Crystal; Symmetry; Case; lab value; Method; Result
ZrCu2P2; P-3m1; -; -; phonons alone in r2SCAN, at 300 K; electron mean free path λ at 300 K (r2SCAN) 20.1 nm
SrIrH7; Cmcm; -; -; HSE06; calculated energy gap 3.76 eV
GaGeVO6; C2; -; -; r2SCAN; formation enthalpy -2.10 eV/atom
tetragonal LiYO2; I41/amd; -; -; PBEsol; "electronic dielectric constant 3.84; frequency of the lowest Γ-point optical mode 26 cm⁻¹; maximum zone-center phonon frequency with LO-TO splitting 684 cm⁻¹; dielectric factor 1/ε∞ − 1/ε0 in the Fröhlich coupling 0.227"
β-NaFeO2-type MgSiN2; -; -; MgSiN2 (Pna21): smallest direct gap = 6.35 eV (film, optical transmittance); HSE06; calculated minimum direct energy gap 6.03 eV
TiLi3RbSe4; P-43m; temperature: 600, doping: 21; -; r2SCAN's bands with HSE06's correction to the gap (with spin-orbit coupling); calculated band gap with SOC (negative for band overlap) 3.34 eV
In2BeO4; I4/mmm; -; -; HSE06; magnetization M 0.00 μ_B/atom
Sr3In11; Immm; -; -; r2SCAN, from the optical spectrum; plasma frequency of the Drude term 4.35 eV
Rb2SbF5; Cmcm; -; -; r2SCAN; formation enthalpy -2.83 eV/atom
YCuSn; P63mc; -; -; PBEsol; intrinsic resistivity at 300 K 21.8 μΩ·cm
Mo2Ga2C; P63/mmc; -; -; r2SCAN; volume 14.4 Å³ per atom
TlF; P-43m; -; -; HSE06; calculated minimum direct energy gap 3.22 eV
PbGeBr2Cl2; P1; -; -; rev-vdW-DF2; volume 29.7 Å³ per atom
GaIr2Ge3; P-4m2; -; -; r2SCAN; formation enthalpy -0.26 eV/atom
α-LiIO3; -; -; density = 4.5 g/cm³ (α, hexagonal, 293 K); r2SCAN+rVV10; "density 4.67 g/cm³; formation energy with respect to competing phases -62 meV/atom; atomization energy per atom 3.38 eV/atom"
beta-BiI; -; -; volume = 39.78 Å³/atom (diffraction); r2SCAN+rVV10; volume 40.1 Å³ per atom
ordered Sn0.5Ge0.5S; R3m; -; -; r2SCAN; total (electronic + ionic) dielectric constant 10.5
antiperovskite Mg3AsN; -; -; -; r2SCAN; total (electronic + ionic) dielectric constant 31.0
VCs2OF5; I4mm; gap: HSE06, wavelength: 228, thickness: 500; -; an independent-particle absorption spectrum (r2SCAN, shifted to HSE06's gap); "calculated optical absorption edge minus bandgap 0.93 eV; difference in optical absorption threshold between polarizations 0.03 eV; linear absorption coefficient at a wavelength of 228 nm 0.25 per μm; theoretical maximum solar cell efficiency for a film 500 nm thick 0.0 %; constringence 38.4"
Ba2PtTiO6; Fm-3m; -; -; a calculation of effective masses (r2SCAN on HSE06's structure, without spin-orbit coupling); "hole effective mass in the lightest direction 2.507 m_0; maximum eigenvalue of the hole effective-mass tensor 2.507 m_0; splitting between the top two valence bands at the VBM 0.00 eV"
AlBeB2; Cmcm; -; -; LDA; "density 2.98 g/cm³; DOS at E_F 0.18 per eV per atom"
ScSiB3O8; P21/c; -; -; r2SCAN; volume 8.9 Å³ per atom
TaLiN2; I41/amd; -; -; r2SCAN; "electronic dielectric constant 9.89; frequency of the lowest Γ-point optical mode 42 cm⁻¹; maximum zone-center phonon frequency with LO-TO splitting 800 cm⁻¹"
Na3BN2; P42/mnm; -; Na3BN2 (P21/c): volume = 13.87 Å³/atom (diffraction); r2SCAN; volume 13.8 Å³ per atom
elpasolite Cs2LiYCl6; Fm-3m; -; -; time-dependent LDA; main peak position of the TDDFT energy-loss function 21.1 eV
Pd4RbH3; P4/mmm; -; -; PBEsol; volume 14.7 Å³ per atom
CdTi2C MAX phase; -; -; -; r2SCAN; formation enthalpy -0.63 eV/atom
Co2NbYGe2Si2; Immm; -; -; r2SCAN; formation enthalpy -0.61 eV/atom
ThH2Br2; P-3m1; -; -; optB86b-vdW; "density 6.75 g/cm³; formation energy with respect to competing phases -55 meV/atom"
MgLi2Cl4; Pc; -; -; r2SCAN, for one domain at 0 K; absolute value of the piezoelectric charge constant d_33 along the c axis 20.2 pC/N
ZnLaBO4; I-4; -; -; r2SCAN; formation enthalpy -2.66 eV/atom
Nb2N3; R-3c; -; -; r2SCAN; "density 6.54 g/cm³; atomization energy per atom 6.49 eV/atom; DOS at E_F 0.442 per eV per atom"